Simulation summary

When LiNbS3 (space group No. 161) (-4.5% isotropic strain within the (0001) plane) is calculated with r²SCAN, the V/N is 18 Å3/atom.
We ran HSE06@PBE on MgSnS2 (space group No. 129) (at 2 GPa) and found that its computed band gap E_g is 1.0 eV.
In experiments on NbP (I41md) at ambient pressure, a = 3.332 Å. In experiments on NbP (β, I41md) at ambient pressure, the density is 6.48 g/cm³. We ran PBEsol on NbP (space group No. 109) (at 7.5 GPa) and found that its length of lattice vector a is 3.289 Å, its c-axis length is 11.09 Å, its mass per unit volume is 6.855 g cm⁻³, its average nearest-neighbor distance is 2.489 Å, its distance from niobium to the closest atom in its first coordination shell is 2.489 Å and its distance from niobium to the furthest atom in its first coordination sphere is 2.496 Å.
When Nb2VW3 (space group Cmmm) is calculated with LDA, the density of states N(E) averaged over approximately E_F ± 0.2 eV is 0.677 states/eV per atom.
When WMoS2Se2 (space group No. 187) (+1% isotropic strain within the (0001) plane) is calculated with PBE+D3(BJ), the length of lattice vector a is 3.247 Å, the c-axis length is 12.37 Å, the mass per unit volume is 7.381 g cm⁻³, the average nearest-neighbor distance is 2.476 Å, the distance from molybdenum to the closest atom in its first coordination shell is 2.422 Å and the distance from molybdenum to the furthest atom in its first coordination sphere is 2.422 Å.
We ran PBE on Ta3W2Ru5 (space group No. 10) and found that its length of lattice vector a is 6.964 Å, its b-axis lattice constant is 2.999 Å, its c-axis length is 7.546 Å, its mass per unit volume is 15.06 g cm⁻³, its average nearest-neighbor distance is 2.639 Å and its conventional-cell β is 97.87 degrees.
We ran PBEsol on Li2TaNbO6 (space group No. 148) ([11-20] axis strained uniaxially by -0.5%) and found that its length of lattice vector a is 5.162 Å, its c-axis length is 13.75 Å, its mass per unit volume is 6.042 g cm⁻³, its average nearest-neighbor distance is 1.980 Å, its distance from oxygen to the closest atom in its first coordination shell is 1.976 Å and its distance from oxygen to the furthest atom in its first coordination sphere is 1.989 Å.
When SnGe8Si (space group No. 8) is calculated with PBEsol, the wavenumber of the lowest-lying optical phonon at the Brillouin zone centre (negative if imaginary) is 49.57 cm-1.
When GeZnO2 (space group No. 31) is calculated with MACE-MPA-0 (machine-learned potential), the G_VRH is 13.41 GPa, the aggregate Young's modulus Y (VRH) is 33.06 GPa, the Poisson's ratio (Voigt–Reuss–Hill average) is 0.233, the polycrystalline P-wave velocity is 2.930 km/s, the speed of sound (shear waves, polycrystal) is 1.729 km/s and the Debye temperature (elastic) is 227.6 K.
When SrCaTiSnO6 (space group Pmmm) is calculated with rigid-ion Morse (force field), the wavenumber of the lowest-lying optical phonon at the Brillouin zone centre (negative if imaginary) is -128.7 cm-1.
When SrMg (space group No. 221) is calculated with WC, the density of states N(E) averaged over approximately E_F ± 0.2 eV is 0.903 states/eV per atom and the average electron speed at the Fermi level is 4.664 10⁵ m/s.
When L12 LuAl3 is calculated with PBE, the density of states N(E) averaged over approximately E_F ± 0.2 eV is 0.342 states/eV per atom, the direction-averaged Drude plasma frequency is 6.052 eV and the (ρλ)_avg over directions is 12.42 10⁻¹⁶ Ω m².